Within r²SCAN, Li2NaS9 [#44] is found to have an atomic volume of 21.0 Å3/atom. Au3C [#166] was studied in MS-B86bl, where its atomic volume equals 19.0 Å3/atom. Within GFN1-xTB (tight binding), Ge5Si3 [Cm] (-1% biaxial strain in the (010) plane) is found to have an atomic volume of 23.1 Å3/atom. Within CHGNet 0.3.0 (machine-learned potential), ordered Cu2ZnSiSe2.5S1.5 [#1] is found to have an atomic volume of 20.5 Å3/atom. Within EAM (force field), L10 PtCo is found to have an atomic volume of 12.9 Å3/atom. Measurements on it find a volume of 13.34 Å³/atom (diffraction). VTl3O4 [#44] was studied in LDA, where its atomic volume equals 18.0 Å3/atom. Ga4Al2N3P3 [P3m1] was studied in GGA-PBEsol, where its atomic volume equals 15.1 Å3/atom. Within GGA-PBEsol, CrBa2O4 [#139] is found to have an atomic volume of 14.2 Å3/atom. In experiments on CrBa2O4 (Pna21), the volume is 16.76 Å³/atom (diffraction). ordered PbS0.5Se0.5 [#141] (2 GPa) was studied in HSE, where its atomic volume equals 27.1 Å3/atom. Within HSE, ordered Sc3Al0.5Ga0.5Si2 [#12] (+1.6% equibiaxial strain in (001)) is found to have an atomic volume of 19.2 Å3/atom. ordered Ge0.25Si0.75 [#122] was studied in Tersoff (force field), where its atomic volume equals 20.6 Å3/atom. Within GGA-PBEsol, SnCaAg2S4 [#121] is found to have an atomic volume of 24.7 Å3/atom.